Computed values

Experiment gives unstrained TlBiS2 (rhombohedral, R-3m) a = 4.15 Å. TlBiS2 (space group R-3m) (-0.75% (0001) biaxial strain) was studied in GGA-PBE, where its unit-cell parameter a equals 4.125 Å, its c-axis lattice parameter equals 22.49 Å, its density ρ equals 7.177 g/cc, its ⟨dNN⟩ equals 2.949 Å, its minimum first-shell coordination distance d_min of Tl equals 3.220 Å and its maximum distance from Tl to its first-shell neighbors equals 3.220 Å.

Within GGA-PBE, a sheet of MoTe2 is found to have a unit-cell parameter a of 3.545 Å, a ⟨dNN⟩ of 2.730 Å and a thickness t measured between outermost atomic centres of 3.613 Å.

When Na0.5Bi0.5TiO3 (alloy, rhombohedral perovskite, R3c) at ambient pressure is measured, the density is 6.01 g/cm³ (ceramic, X-ray density, powder XRD Rietveld). Within LDA, NaBiTi2O6 (space group P4mm) (pressure: 4 GPa) is found to have a unit-cell parameter a of 5.359 Å, a c-axis lattice parameter of 3.942 Å, a density ρ of 6.214 g/cc, a ⟨dNN⟩ of 1.952 Å, a minimum first-shell coordination distance d_min of O of 1.772 Å and a maximum distance from O to its first-shell neighbors of 1.920 Å.

ordered Mg0.5Zn0.5O (space group P3m1) (P3m1-type order, 17% pairs of dissimilar atoms) was studied in GGA-PBEsol, where its unit-cell parameter a equals 3.263 Å, its c-axis lattice parameter equals 15.44 Å, its density ρ equals 4.258 g/cc and its ⟨dNN⟩ equals 1.973 Å.

ordered Mg0.5Zn0.5SiN2 (space group Pc) (pressure: 10 GPa) was studied in GGA-PBEsol, where its unit-cell parameter a equals 4.933 Å, its lattice constant b equals 5.168 Å, its c-axis lattice parameter equals 7.959 Å, its density ρ equals 4.203 g/cc, its ⟨dNN⟩ equals 1.795 Å and its minimum first-shell coordination distance d_min of N equals 1.717 Å.

Within GGA-PBE, LuTiO3Cl (space group C2/m) (-1.6% (010) biaxial strain) is found to have a unit-cell parameter a of 9.768 Å, a lattice constant b of 3.883 Å, a c-axis lattice parameter of 9.466 Å, a density ρ of 5.892 g/cc, a ⟨dNN⟩ of 2.065 Å and a minimum first-shell coordination distance d_min of Lu of 2.129 Å.

CoNi2 (space group P-3m1) was studied in r²SCAN, where its unit-cell parameter a equals 2.454 Å, its c-axis lattice parameter equals 6.077 Å, its density ρ equals 9.237 g/cc, its ⟨dNN⟩ equals 2.454 Å, its minimum first-shell coordination distance d_min of Ni equals 2.454 Å and its maximum distance from Ni to its first-shell neighbors equals 2.482 Å.

Within GGA-PBE, In2PN (space group P-4m2) (pressure: 2 GPa) is found to have a unit-cell parameter a of 3.866 Å, a c-axis lattice parameter of 5.447 Å, a density ρ of 5.601 g/cc, a ⟨dNN⟩ of 2.307 Å and a ⟨dNN⟩ (In site, 4-fold coordination) of 2.372 Å.

In2GaAs3 (space group Imm2) (-1% (001) biaxial strain) was studied in GGA-PBE, where its unit-cell parameter a equals 4.224 Å, its lattice constant b equals 12.68 Å, its c-axis lattice parameter equals 6.103 Å, its density ρ equals 5.327 g/cc, its ⟨dNN⟩ equals 2.550 Å and its minimum first-shell coordination distance d_min of As equals 2.490 Å.

As measured, SnSb2Te4 (R-3m) has a = 4.298, c = 41.57 Å (X-ray diffraction) and a density of 6.493 g/cm³ (trigonal, calculated from lattice parameters). Within rev-vdW-DF2, SnSb2Te4 (space group R-3m) is found to have a unit-cell parameter a of 4.366 Å, a c-axis lattice parameter of 41.51 Å, a density ρ of 6.343 g/cc and a ⟨dNN⟩ of 3.084 Å.

Within GGA-PBEsol, Li4SrSe2I2 (space group P4/mmm) is found to have a unit-cell parameter a of 4.686 Å, a c-axis lattice parameter of 11.26 Å, a density ρ of 3.541 g/cc, a ⟨dNN⟩ of 2.679 Å, a minimum first-shell coordination distance d_min of Se of 2.473 Å and a maximum distance from Se to its first-shell neighbors of 2.473 Å.

Experiment gives YTaO4 (phase not stated) a density of 7.5 g/cm³ (Nb-activated phosphor). Within GGA-PBE, YTaO4 (space group I-4m2) is found to have a unit-cell parameter a of 4.018 Å, a c-axis lattice parameter of 11.11 Å, a density ρ of 6.181 g/cc and a ⟨dNN⟩ of 2.028 Å.